Computed values

| crystal | space group | case | expt. | functional | remark | result |
|---|---|---|---|---|---|---|
| monoclinic intermetallic TaTi2Mo3Al2 | C2, monoclinic | - | - | r2SCAN | doubtful | phonon-limited resistivity at 300 K 159.2 μΩ cm |
| orthorhombic silver chromium dioxide | Cmcm, orthorhombic | - | - | PBEsol+U | - | net moment 0.00 μB/atom |
| orthorhombic calcium bismuth nitride (CaBiN) | Pmmn, orthorhombic | - | - | r2SCAN | - | bulk modulus 53 GPa |
| tetragonal intermetallic AuAgBi4 | P4/mmm, tetragonal | - | - | r2SCAN | - | density of states within about 0.2 eV of the Fermi level 0.325 states/eV per atom |
| trigonal aluminum tungsten oxide (Al2WO6) | P-31m, trigonal | -2.4% isotropic strain within the (0001) plane | - | r²SCAN+D3(BJ)-ATM | - | energy relative to the unstrained cell 17.67 meV/atom; mean in-plane stress, positive in tension -13.10 GPa |
| ZrNi2Cu | P4/mmm | - | - | MACE-MPA-0 (machine-learned potential) | - | lowest optical phonon at the zone centre (negative if imaginary) 126.6 cm⁻¹ |
| tetragonal intermetallic ReFe2Ni | P4/mmm, tetragonal | at p = 2.5 GPa | - | PET-OMat-S (machine-learned potential) | doubtful: it relaxed to a cell whose proportions differ from the given one's by over 8%; without LO-TO splitting | top optical phonon 259 cm-1 |
| ZrPd3B | Pm-3m | - | - | MACE-MPA-0 (machine-learned potential) | - | shear modulus (Hill average) 17.79 GPa; Young's modulus (Hill average) 51.60 GPa; elastic constant C11 262.8 GPa; elastic constant C12 128.8 GPa; elastic constant C44 3.99 GPa; Poisson's ratio (Hill average) 0.450 |
| trigonal Al6P3AsSb2 | P3m1, trigonal | - | - | HSE06 | - | calculated band gap 0.79 eV |
| rhombohedral In5N2As2Sb | R3m, rhombohedral | - | - | r2SCAN | - | lowest optical phonon at the zone centre (negative if imaginary) 25.37 cm⁻¹ |
| triclinic H3S2 | P1, triclinic | at p = 1.5 GPa | - | r²SCAN+D3(BJ) | without LO-TO splitting | top optical phonon 2677 cm-1 |
| monoclinic intermetallic Y3Zn2CdIn6 | C2/m, monoclinic | +2% uniaxial deformation along [010] | - | PET-OMAD-S (machine-learned potential) | without LO-TO splitting | top optical phonon 184 cm-1 |
| La2RuZn3 | R-3m | - | - | PBEsol | - | energy of formation -0.27 eV/atom |
| tetragonal Sr2Mn2OTe2F2 | I4/mmm, tetragonal | - | - | EV93 | - | largest spin moment on one atom 4.233 μB |
| rhombohedral titanium indium nitride (Ti2In2N) | R-3m, rhombohedral | - | - | MACE-MPA-0 (machine-learned potential) | - | lowest optical phonon at the zone centre (negative if imaginary) 56.88 cm⁻¹ |
| TiMnRhGe | F-43m | on the lattice of TiMnRhSn | - | r2SCAN | doubtful | net moment 0.75 μB/atom |
| zincite (zinc(II) oxide) | - | +0.5% uniaxial deformation along [1-100] | - | r2SCAN | - | mean transverse strain -0.185 % |
| rhombohedral La3Au3Bi2SbH3 | R3, rhombohedral | - | - | revTPSS | doubtful: the gap is so narrow that the bands may be inverted | mean electron mass 0.72 m_e |
| tetragonal intermetallic MgAgZn2 | I4/mmm, tetragonal | - | - | BEEF-vdW | - | lowest optical phonon at the zone centre (negative if imaginary) 96.53 cm⁻¹ |
| tetragonal intermetallic ScRhPt2 | P4/mmm, tetragonal | +1% uniaxial deformation along [100] | - | PBEsol | without LO-TO splitting | top optical phonon 246 cm-1 |
| Mo3WSSe7 | Pm | - | - | GFN1-xTB (tight binding) | doubtful: it relaxed to a cell whose proportions differ from the given one's by over 8% | calculated band gap 1.00 eV |
| hexagonal molybdenum tungsten nitride (Mo3WN4) | P-6m2, hexagonal | - | - | PET-OMat-S (machine-learned potential) | - | volume 10.2 Å³/atom |
| monoclinic lanthanum lutetium niobium oxide (LaLuNb2O8) | Cm, monoclinic | - | - | r2SCAN | - | lattice constant a 14.93 Å; lattice constant b 3.891 Å; lattice constant c 5.522 Å; density 6.503 g/cm³; mean distance to the nearest neighbour 1.993 Å; β of the conventional cell 91.85 ° |
| RuAsO4 | I41md | - | - | r2SCAN | - | elastic constant C33 567.3 GPa; elastic constant C44 124.3 GPa; Poisson's ratio (Hill average) 0.287; longitudinal speed of sound in a polycrystal 7.601 km/s; transverse speed of sound in a polycrystal 4.155 km/s; elastic Debye temperature 638.5 K |
| Pb3SnSe4 | P4/mmm | - | - | PET-OMat-S (machine-learned potential) | - | lowest optical phonon at the zone centre (negative if imaginary) -52.60 cm⁻¹ |
| nine-layer rhombohedral barium ruthenium trioxide | - | under uniaxial strain of +1.6% in the [0001] direction, other dimensions fixed | unstrained BaRuO3 (9-layer polytype, R-3m): highest zone-centre phonon = 625 cm⁻¹ (single crystal, 300 K, Raman scattering) | r2SCAN | without LO-TO splitting | top optical phonon 643 cm-1 |
| tetragonal zirconium lead oxide (ZrPbO4) | I4_1md, tetragonal | - | - | GW (G0W0 from HSE06) | - | calculated smallest direct gap 2.390 eV |
| orthorhombic In2Al2N3Sb | Pmm2, orthorhombic | - | - | PET-OMAD-S (machine-learned potential) | - | volume 17.6 Å³/atom |
| tetragonal barium lutetium sulfide (Ba3Lu2S6) | I4/mmm, tetragonal | - | - | HSE06 | - | mean electron mass 0.90 m_e |
| AgC2N3 | Pnma | -3% uniaxial strain along [001] | - | PBEsol | - | lowest optical phonon at the zone centre (negative if imaginary) -29.10 cm⁻¹; mean electronic relative permittivity 3.691; long-wavelength refractive index (mean over directions) 1.921 |
| Fr2WOCl5 | I4mm | +2% biaxial strain in the (001) plane | - | HSE06 | - | volume 33.6 Å³/atom |
| monoclinic YScLu4Ta2O14 | C2/m, monoclinic | - | - | SevenNet-l3i5 (machine-learned potential) | doubtful: the cell and its end members may not have kept one structure | energy of mixing from YLu2TaO7 and ScLu2TaO7 in the Cmcm structure -3.295 meV/atom |